Calculated properties

compound & space group & case & theory & bulk modulus [GPa] & observed \\
\hline
Ruddlesden-Popper Cd2Cl7Rb3 & - & - & optB88-vdW & 26 & - \\
CdPb3S4 & R-3m & - & PBEsol & 65 & - \\
FeAsS & P21/c & at 3 GPa & PET-OMAD-S (machine-learned potential) & 162 & FeAsS (P21/c): bulk modulus 123 GPa (powder, synchrotron X-ray diffraction in a diamond anvil cell to 28.2 GPa) \\
Mg2SbSc & P4/mmm & - & PBEsol & 57 & - \\